Ho(SeO3)Cl (Pnma): theory against experiment

Volume. In the lab it is 18.24 Å³/atom (293 K, diffraction). Calculations give 18.29 Å³/atom with r2SCAN meta-GGA.